DFT results

rhombohedral BeCd₃S₂Te₂ (space group R3m), (112̄0) surface, t_film = 10.5 Å | DFT (r2SCAN) | IP 5.67 eV
tetragonal CoCuSn₄ (space group P4/mmm) | DFT (LDA) | D(E) averaged from about 0.4 eV below to about 0.4 eV above E_F 0.479 states/eV per atom
monoclinic Y₂CuSe (space group P2₁/m), Yᵢ× center, supercell size: 32 atoms | HISS | D(E) averaged from about 0.4 eV below to about 0.4 eV above E_F 0.448 states/eV per atom
Al5As3Sb2 (space group Cm) | PET-OMat-S+D3(BJ) (machine-learned potential) | volume per atom 25.2 Å³/atom
orthorhombic SrAuAg (space group Pnma), (110) surface, t_film = 6.0 Å | DFT (r2SCAN) | average distance from each atom to its closest neighbor 2.903 Å | vertical distance between the film's topmost and bottommost nuclei 5.311 Å | closest atom–atom distance 2.731 Å
La2AuGe (space group P4/mmm), (110) surface, 5.1 Å film | DFT (r2SCAN) | surface formation energy 0.75 J m⁻²
tetragonal ordered Mg₀.₄Zn₀.₆S (space group I4̄m2), (100) surface, t_film = 7.7 Å | DFT (LDA) (remark: doubtful: it includes the strain energy of another functional's geometry) | surface formation energy 0.74 J m⁻²
monoclinic ordered W₀.₇₅Mo₀.₂₅Se₀.₇₅Te₁.₂₅ (space group Cm), Nb_W center (site 2 of 3), 1-in-6 replacement | optB88-vdW (remark: doubtful) | total magnetization of the cell 0.003 μ_B | largest atomic spin magnetic moment 0.001 μ_B
tetragonal TiPtNiZn (space group I4̄m2), Nb_Ti center, 1-in-8 replacement | hybrid DFT (HSE06) | substitution energy E_sub 1.40 eV
delafossite CuGaO₂ (space group R3̄m) | DSH | calculated maximum bandgap in the neighbourhood of the Fermi energy 2.950 eV | calculated energy separation between the highest filled and lowest empty states 2.950 eV [experiment: band gap = 2.55 eV (powder, optical absorption)]
Ca4Ag2AuBi (space group R-3m) | SOGGA (remark: doubtful: the cell and its end members may not have kept one structure) | mixing energy relative to Ca₄Ag₃Bi and Ca₄Au₃Bi in the R3̄m structure -6.327 meV per atom
Ba3Ca, (110) film, about 14 Å thick, with La for the outermost Ba | vdW-DF3-opt1 | vacuum work function 2.98 eV
monoclinic TiWNi₂Si₂ (space group P2₁/m), (010) surface, t_film = 9.0 Å | DFT (LDA) | vacuum work function 4.89 eV
LuVO4 (space group C2/c), Bi substituting for V, 1 in 4 | DFT (r2SCAN) | a-axis length 7.190 Å | length of lattice vector b 11.00 Å | lattice parameter c 5.071 Å | average bond length at the dopant site (4 nearest neighbors) 1.994 Å | relative change in volume per atom 3.755 %
trigonal Eu₃Cu₂Zn₂P₄ (space group P3̄m1) | DFT (r2SCAN) | D(E) averaged from about 0.4 eV below to about 0.4 eV above E_F 1.441 states/eV per atom | spin polarization ratio near the Fermi energy 97.48 % | largest atomic spin magnetic moment 6.861 μ_B
monoclinic Al₂S₂Se (space group C2/m), two-dimensional crystal, layer number N = 1 | r2SCAN+D3(BJ) (remark: doubtful) | IP 6.09 eV